Computed values

formula & space group & case & theory & remark & result & expt. \\
\hline
CaNi5In & #12 & Au at the Ni position (AuNi) (6-fold site), 1 in 30 & r²SCAN & - & lattice constant a 8.403 Å; lattice constant b 4.855 Å; lattice constant c 10.25 Å; mean distance from the doped site to its 6 nearest neighbours 2.537 Å; change in volume per atom 1.432 % & - \\
TlCdSb & #62 & - & PBEsol & - & lattice constant a 8.074 Å; lattice constant b 4.927 Å; lattice constant c 8.395 Å & a = 8.177, b = 4.885, c = 8.514 Å (diffraction, on the paper's own axes) \\
In7GaSe6S2 & #6 & P at the S position (PS) (site 2 of 2), 1 in 4 & r2SCAN+D3(BJ) & - & lattice constant a 6.895 Å; lattice constant b 3.975 Å; lattice constant c 16.46 Å; mean distance from the doped site to its 3 nearest neighbours 2.495 Å; change in volume per atom -0.240 % & - \\
Pt2SSe & #115 & - & r²SCAN & - & lattice constant a 3.580 Å; lattice constant c 6.278 Å & - \\
ZrVN2 & #141 & Fe at the vanadium position (Fe_V), 1 in 8 & r²SCAN & not the ground state & lattice constant a 4.448 Å; lattice constant c 8.787 Å; mean distance from the doped site to its 6 nearest neighbours 2.242 Å; change in volume per atom 0.084 % & - \\
SrAg7Zn5 & #5 & - & r²SCAN & - & lattice constant a 10.67 Å; lattice constant b 9.392 Å; lattice constant c 5.187 Å & - \\
La2Pd3AgP4 & P-4m2 & - & r²SCAN & - & lattice constant a 4.366 Å; lattice constant c 9.692 Å & - \\
Bi2Sb2S3Se3 & - & Sn at the Sb position (SnSb) (6-fold site) in a sheet, 1 in 12 & PBEsol & - & lattice constant a 3.966 Å; lattice constant b 9.884 Å; height between the outermost atoms 5.871 Å; mean distance from the doped site to its 6 nearest neighbours 2.764 Å; change in area per atom 0.249 % & - \\
InGa4AlP6 & #5 & - & r²SCAN & - & lattice constant a 5.528 Å; lattice constant b 16.58 Å; lattice constant c 5.536 Å & - \\
MnPt2Ag & #10 & Cu at the Pt position (CuPt), 1 in 16 & r²SCAN & - & lattice constant a 2.817 Å; lattice constant b 2.817 Å; lattice constant c 7.750 Å; mean distance from the doped site to its 12 nearest neighbours 2.767 Å; change in volume per atom -0.507 % & - \\
ScNbAs & #129 & Ta at the Nb position (TaNb), 1 in 8 & r²SCAN & - & lattice constant a 3.856 Å; lattice constant c 7.447 Å; mean distance from the doped site to its 8 nearest neighbours 2.742 Å; change in volume per atom -0.024 % & - \\
Pt5Al3 & Pbam & Ir substituting for Pt (next to 5 Al and 7 Pt), 1 in 20 & r²SCAN & - & lattice constant a 5.424 Å; lattice constant b 10.77 Å; lattice constant c 3.966 Å; mean distance from the doped site to its 12 nearest neighbours 2.742 Å; change in volume per atom -0.322 % & - \\
Rb2NaAs & P63/mmc & - & r²SCAN & - & lattice constant a 5.426 Å; lattice constant c 11.27 Å & - \\
Sb4Te3 & #166 & Mn at the Sb position (MnSb) (site 4 of 4), 3.12% Mn & r2SCAN+rVV10 & - & lattice constant a 4.281 Å; lattice constant c 84.39 Å; mean distance from the doped site to its 6 nearest neighbours 2.943 Å; change in volume per atom -1.154 % & - \\
Pd7Au3Zn2 & #69 & Al at the Zn position (AlZn), 1 in 6 & r²SCAN & - & lattice constant a 5.688 Å; lattice constant b 7.518 Å; lattice constant c 17.20 Å; mean distance from the doped site to its 12 nearest neighbours 2.770 Å; change in volume per atom 0.047 % & - \\
TaW5Mo6 & Immm & - & r²SCAN & - & lattice constant a 4.477 Å; lattice constant b 6.336 Å; lattice constant c 13.46 Å & - \\
1T-platinum(IV) selenide & #164 & - & r2SCAN+D3(BJ) & - & lattice constant a 3.729 Å; lattice constant c 5.238 Å & a = 3.727 Å (1T bulk) \\
CaPt4Si2 & #136 & - & r²SCAN & - & lattice constant a 7.798 Å; lattice constant c 3.781 Å & - \\
Sb10Se3 & #166 & P at the Se position (PSe) (6-fold site), 1 in 12 & r2SCAN+D3(BJ) & - & lattice constant a 4.222 Å; lattice constant c 73.95 Å; mean distance from the doped site to its 6 nearest neighbours 2.932 Å; change in volume per atom -0.267 % & - \\
Ag2ZnSiTe4 & #82 & I at the Te position (ITe), 1 in 20 & r²SCAN & - & lattice constant a 6.342 Å; lattice constant c 12.03 Å; mean distance from the doped site to its 4 nearest neighbours 2.921 Å; change in volume per atom 1.186 % & - \\
TlCoBiCl6 & #149 & O at the Cl position (OCl), 1 in 18 & HSE06 & - & lattice constant a 6.749 Å; lattice constant c 7.069 Å; mean distance from the doped site to its 2 nearest neighbours 1.975 Å; change in volume per atom -3.531 % & - \\
AcSCl & #216 & Br at the Cl position (BrCl), 1 in 16 & r²SCAN & - & lattice constant a 7.071 Å; mean distance from the doped site to its 4 nearest neighbours 3.127 Å; change in volume per atom 0.492 % & - \\
LaCu7O12 & #204 & Zn at the Cu position (ZnCu) (6-fold site), 1 in 14 & r²SCAN & - & lattice constant a 7.305 Å; mean distance from the doped site to its 6 nearest neighbours 2.037 Å; change in volume per atom 0.644 % & - \\
La2SbSe & - & film with its surfaces parallel to the (11-20) planes, about 9 Å thick ({110} on the underlying cubic axes) & PBEsol & - & lattice constant a 7.604 Å; lattice constant b 7.670 Å; mean distance to the nearest neighbour 3.009 Å; height between the outermost atoms 7.005 Å & - \\